Computed values

1. In₂MnAlO₆ [P3̄m1], 2/2 superlattice: PBEsol cell volume per atom 11.2 Å³/atom
2. ordered In₀.₇₅Ga₀.₂₅As₀.₅P₀.₅ [R3m], 1/1 superlattice: PBEsol cell volume per atom 25.4 Å³/atom
3. In₄Ga₂Sb₃As₃ [P4̄m2], 1/1 superlattice: PBE cell volume per atom 30.9 Å³/atom
4. ordered Al₀.₅Ga₀.₅As₀.₅Sb₀.₅ [Pm], 2/2 superlattice: LDA cell volume per atom 25.3 Å³/atom
5. Tl₂TeCl₆ [Fm3̄m]: PET-OMat-S (machine-learned potential) cell volume per atom 31.1 Å³/atom; vs experiment: volume = 28.68 Å³/atom (diffraction)
6. Mg₃Zn₃S₄Se₂ [R3], 2/2 superlattice: PBEsol cell volume per atom 21.9 Å³/atom
7. HCdOBr [P6₃mc]: SevenNet-l3i5 (machine-learned potential) cell volume per atom 17.2 Å³/atom
8. Na₆BiP [P3̄m1], 2/2 superlattice: PBEsol cell volume per atom 26.8 Å³/atom
9. La₂MnCoSi₂ [P4̄m2]: SevenNet-l3i5 (machine-learned potential) cell volume per atom 20.2 Å³/atom
10. paraelectric SbSI [Pnma]: r2SCAN+D3(BJ) cell volume per atom 30.1 Å³/atom; vs experiment: volume = 29.73 Å³/atom (diffraction)
11. ordered Hf₀.₅Ti₀.₅N [C2/m]: r2SCAN cell volume per atom 10.6 Å³/atom
12. InAlAsBi [Pmm2]: PBEsol cell volume per atom 29.7 Å³/atom
13. ordered CaTe₀.₅Se₀.₅ [P4/mmm], 1/1 superlattice: SCAN cell volume per atom 29.5 Å³/atom
14. YAl2Ge2 [P-3m1]: PBEsol cell volume per atom 20.3 Å³/atom; vs experiment: volume = 20.52 Å³/atom (diffraction)
15. TiSiN₂O [Cc]: WC cell volume per atom 14.1 Å³/atom
16. Ti₂AgLi [P4mm]: PBE cell volume per atom 17.4 Å³/atom